Simulation summary

- HfNH (F-43m, no. 216), (110) surface plane, thickness t = 8.7 Å: HSE06 theoretical minimum direct energy gap 2.565 eV
- M-type yttrium orthotantalate: HSEsol theoretical minimum direct energy gap 5.835 eV; vs lab value: optical gap = 5.0 eV (single crystal, absorption edge from Tauc plots of polarized transmittance)
- CdZn4SeTe4 (Imm2), (100) surface, 6.4 Å film: HSE06 theoretical minimum direct energy gap 2.561 eV
- Sb2SSe2 (R-3m): r²SCAN+D3(BJ) (remark: doubtful: the gap is so narrow that the bands may be crossed or inverted) theoretical minimum direct energy gap 0.115 eV; vs lab value: Sb2SSe2 (alloy, Pnma): band gap = 1.25 eV (nanostructure, optical absorption)